Computed values

With PET-OMAD-S (machine-learned potential), we obtain for wurtzite ZnSe (P63mc) a formation energy per atom of -0.7 eV per atom. In experiments on ZnSe (F-43m), the formation enthalpy is -163.2 kJ/mol (298 K). Calculations on Ti2Ga (P63/mmc) with DFT-PBEsol yield a formation energy per atom of -0.4 eV per atom. In experiments on it, the formation enthalpy is -117 kJ/mol (powder, 298 K, direct synthesis calorimetry). With DFT-PBE, we obtain for WNbCSi (Pmm2) (remark: doubtful: it includes the strain energy of another functional's geometry) a formation energy per atom of -0.1 eV per atom. Calculations on Li<sub>3</sub>Ga<sub>2</sub> (R-3m) with PET-OMAD-S (machine-learned potential) yield a formation energy per atom of -0.3 eV per atom. Calculations on epsilon-HfH<sub>2</sub> (I4/mmm) with DFT-PBEsol yield a formation energy per atom of -0.6 eV per atom. Experiment gives it a formation enthalpy of -0.459 eV/atom (298 K). With DFT-PBEsol, we obtain for ScTi<sub>2</sub>B<sub>6</sub> (R-3m) a formation energy per atom of -1.0 eV per atom. Calculations on TiTaCu<sub>2</sub> (P-6m2) with DFT-PBE yield a formation energy per atom of 0.2 eV per atom. Calculations on 3R-CaSi2 (R-3m) with DFT-PBEsol yield a formation energy per atom of -0.4 eV per atom. Experiment gives CaSi2 (C12, R-3m) a formation enthalpy of -151 kJ/mol (298 K). Calculations on MoWC2 (P-3m1) with DFT-PBEsol yield a formation energy per atom of -0.1 eV per atom. Calculations on V3N (P6322) with MACE-MPA-0 (machine-learned potential) yield a formation energy per atom of -0.7 eV per atom. Calculations on zircon-type LuVO<sub>4</sub> with DFT (r2SCAN) yield a formation energy per atom of -3.3 eV per atom. Calculations on TiWN (P3m1) with DFT-PBE yield a formation energy per atom of -0.8 eV per atom.